First-principles data

Formula, Space group, System, measured, Method, Mean atomic volume [Å3/atom]
wurtzite BeO, -, (10-10)-plane biaxial strain: +2%, unstrained BeO (P63mc): volume 6.90 Å³/atom (diffraction), Tersoff (force field), 7.7
ordered Sn0.4Ge0.6S0.4Se0.6, R3m, -, -, PET-MAD-S 1.6 (machine-learned potential), 24.7
zinc-blende MgTe, -, -, MgTe (P63mc): volume 33.00 Å³/atom (diffraction), r2SCAN-L, 33.2
Ti2Lu2O7, C2/m, uniaxially strained by +1.5% along [001], -, PET-OMat-S (machine-learned potential), 14.5
Ag2In4Ni2BiSb3, C2, -, -, PBEsol, 21.0
AgSbF6, R-3, P = 12 GPa, AgSbF6 (Ia-3) at ambient pressure: volume 14.93 Å³/atom (diffraction), r2SCAN, 12.1
ZnAgLaSb2, P3m1, -, -, r2SCAN, 27.2
ordered PtGe0.5Si0.5, Pmn21, -, -, PBEsol, 15.5